## Y6C3Se2S (C2/m), at 3 GPa
vdW-DF3-opt1 results
average volume per atom: 18.8 Å³ per atom

## Mg3ZnGe2O8 (R-3m)
DFT-PBEsol results
remark: without LO-TO splitting
highest-frequency Γ mode without LO–TO splitting: 742 cm^-1

## RbKSb2F8 (C2)
DFT (r2SCAN) results
lowest optical phonon frequency at Γ (imaginary shown as negative): 43.29 cm^-1
ε_∞ (isotropic average): 2.286
long-wavelength index of refraction (isotropic average): 1.512

## 4H-Ge, starting from the P63/mmc structure
hybrid DFT (HSE06) results
calculated minimum direct band gap: 0.631 eV

## Cu2HgBr2I2 (P1)
DFT-PBEsol results
B_0: 19 GPa

## MgZn5S3Se3 (P3m1), +2.4% biaxial strain parallel to (0001)
DFT (r2SCAN) results
cell parameter a: 4.031 Å
unit cell dimension c: 19.10 Å
mass density: 4.227 g/cm³
nearest-neighbor distance averaged over all atoms: 2.396 Å
minimum distance from Mg to its nearest neighbors: 2.448 Å
maximum first-shell bond length around magnesium: 2.590 Å

## ordered AlP0.75Sb0.25 (Amm2), ε = -3.6% along [100], all other strain components zero
DFT-PBEsol results
E(ε) − E(0): 12.75 meV/atom
axial stress under uniaxial loading (tensile positive): -5.072 GPa

## Li2HgSnTe4 (I-42m)
DFT-PBEsol results
remark: doubtful
directionally averaged lattice thermal conductivity κ_L at room temperature: 1.336 W/(m·K)
in-plane (⊥ c) lattice thermal conductivity at room temperature: 1.589 W/(m·K)

## wolframite InTaO4 (P2/c), +0.5% biaxial strain parallel to (001)
hybrid DFT (HSE06) results
lowest optical phonon frequency at Γ (imaginary shown as negative): 108.4 cm^-1

## ZrVCu2Ge4 (P4mm)
DFT-PBEsol results
calculated energy band gap: 0.00 eV

## MgLaNO (Pmc21)
hybrid DFT (HSE06) results
calculated energy band gap: 2.06 eV

## TiIrMgAl (F-43m)
DFT (r2SCAN) results
lowest optical phonon frequency at Γ (imaginary shown as negative): 173.9 cm^-1
directionally averaged lattice thermal conductivity κ_L at room temperature: 10.66 W/(m·K)
orientation-averaged phonon thermal conductivity at room temperature for isotopically pure material: 10.82 W/(m·K)

## rock-salt YN (Fm-3m), +0.5% biaxial strain in the (001) plane
hybrid DFT (HSE06) results
lowest optical phonon frequency at Γ (imaginary shown as negative): 186.9 cm^-1

## RbK2TeF (P4/mmm)
DFT (r2SCAN) results
electron effective mass: 0.29 m₀

## V6WGe (Pm-3)
hybrid DFT (HSE06) results
lowest optical phonon frequency at Γ (imaginary shown as negative): 111.9 cm^-1

## CsAgAsCl6 (C2), under uniaxial strain of +1% in the [001] direction
r²SCAN+SOC results
average volume per atom: 34.0 Å³ per atom

## ordered Sn0.5Ge0.5O2 (Cmmm)
hybrid DFT (HSE06) results
calculated minimum direct band gap: 3.058 eV

## W4Cu3 (P6/mmm), in the unit cell of Nb4Cu3
LAK results
electronic density of states near the Fermi level (within about 0.2 eV): 0.814 states/eV per atom

## CsAuCdTe2 (Cmme)
DFT-PBEsol results
average volume per atom: 35.3 Å³ per atom

## Pt2AuZn (Pmm2)
DFT (r2SCAN) results
electronic density of states near the Fermi level (within about 0.2 eV): 0.380 states/eV per atom
mean Fermi velocity ⟨v_F⟩: 6.871 10⁵ m/s
free-carrier plasma energy averaged over all directions: 5.945 eV
mean ρ_0 × λ over crystal directions: 11.13 10⁻¹⁶ Ω m²

## Ta2VFeCo2 (C2/m)
DFT (r2SCAN) results
electronic density of states near the Fermi level (within about 0.4 eV): 1.076 states/eV per atom
max. Γ phonon freq. (computed cell): 341.1 cm^-1
energy of mixing ΔE_mix (reference states: Ta2VFe3 and Ta2VCo3, both in space group R-3m): 46.56 meV/atom

## ordered CdS0.4Te0.6 (I-4m2)
PBEsol+D3(BJ) results
E_form: -0.40 eV/atom

## MoFe3Si2 (P4/mmm), +1.6% uniaxial strain along [001]
SCAN results
electronic density of states near the Fermi level (within about 0.2 eV): 0.431 states/eV per atom

## 9R perovskite BaSiO3, -1.2% biaxial strain parallel to (11-20)
hybrid DFT (HSE06) results
calculated energy band gap: 5.47 eV

## Zr2Ru (P-3m1)
TPSS results
calculated energy band gap: 0.00 eV

## cubic perovskite BaFeO3
rSCAN results
magnetization M: 0.80 μB/atom
experiment: saturation moment per atom 0.7 μB (cubic perovskite, powder, in a saturating field, magnetisation)

## ordered Zn0.75Cd0.25Sb2 (P1)
DFT (r2SCAN) results
average volume per atom: 32.3 Å³ per atom

## SrZrP2O8 (C2/m)
hybrid DFT (HSE06) results
remark: doubtful
harmonic average of the effective mass of holes over crystal directions: 4.848 m₀

## Hf5Pd3 (P4/mmm)
DFT (r2SCAN) results
electronic density of states near the Fermi level (within about 0.2 eV): 0.719 states/eV per atom

## Sc2TiMnAu8 (I4/mmm)
optB86b-vdW+SOC results
calculated energy band gap: 0.00 eV

## BaInSi2Ge (Imm2)
DFT-PBEsol results
remark: without LO-TO splitting
highest-frequency Γ mode without LO–TO splitting: 282 cm^-1

## Al4P2AsSb (I-4)
DFT-PBEsol results
B_0: 73 GPa